| compound | symmetry | case | lab value | method | remark | result |
|---|---|---|---|---|---|---|
| HSnPS₃ | - | 2D form | - | HSEsol | - | calculated direct band gap 2.958 eV |
| GeZr4O10 | I4/mmm | at 16 GPa | - | DFT-PBEsol | - | V/N 10.0 Å3/atom |
| LaTiO₂S | P4/mmm | - | - | RPBE | doubtful: it includes the strain energy of another functional's geometry | ΔHf -2.38 eV atom⁻¹ |
| Li₂PbHfSe₄ | Pmm2 | at 1 GPa | - | DFT-PBEsol | - | V/N 22.2 Å3/atom |
| IrCo₂ | P3̄m1 | +1.6% biaxial strain in the (0001) plane | - | DFT-PBEsol | - | magnetic moment 1.06 μ_B/atom |
| NaS | Pm3̄m | - | - | PBE+D3(BJ) | - | mean density of states in a window of roughly ±0.2 eV centred on EF 0.936 states/eV per atom; mean magnitude of the group velocity on the Fermi surface 4.788 10⁵ m/s |
| YZnIn | Imma | - | - | DFT-PBE | - | mean density of states in a window of roughly ±0.2 eV centred on EF 0.829 states/eV per atom |
| SnGeSiSe₆ | P2 | +0.8% biaxial strain in the (100) plane | - | DFT-PBEsol | doubtful: the gap is so narrow that the bands may be inverted | reciprocal of the direction-averaged inverse hole effective mass 0.980 m_e |
| ordered In₀.₇₅Al₀.₂₅N | C2/m | +2% uniaxial strain along [001] | - | PET-OMAD-S (machine-learned potential) | - | V/N 11.7 Å3/atom |
| SnIn₂Te₄ | I4̄m2 | - | - | DFT-r2SCAN | - | V/N 32.3 Å3/atom |
| HfSnO₄ | R3̄m | - | - | MACE-MPA-0 (machine-learned potential) | - | V/N 11.0 Å3/atom |
| layered perovskite Sr₂TiO₄ | - | - | volume 13.58 Å³/atom (diffraction) | PET-OMAD-S (machine-learned potential) | - | V/N 13.4 Å3/atom |
| MnCr₂O₄ | I4₁md | - | - | DFT-PBE | doubtful | reciprocal of the direction-averaged inverse hole effective mass 3.590 m_e |
| Ti₂NbVO₈ | Cmm2 | +3.6% uniaxial strain along [010] | - | DFT-PBE | doubtful: the average over energy may be far from the value at the Fermi level itself, and can even change the other way | mean density of states in a window of roughly ±0.4 eV centred on EF 0.350 states/eV per atom; spin polarization ratio near the Fermi energy 85.42 % |
| K₄NiAu₆Ge₂ | R3̄m | - | - | DFT-PBE | - | lattice parameter a 6.644 angstrom; c 26.90 angstrom |
| rock-salt TiN | Fm-3m | - | bulk modulus 318 GPa (rock-salt) | DFT (LDA) | - | compression modulus 319 GPa |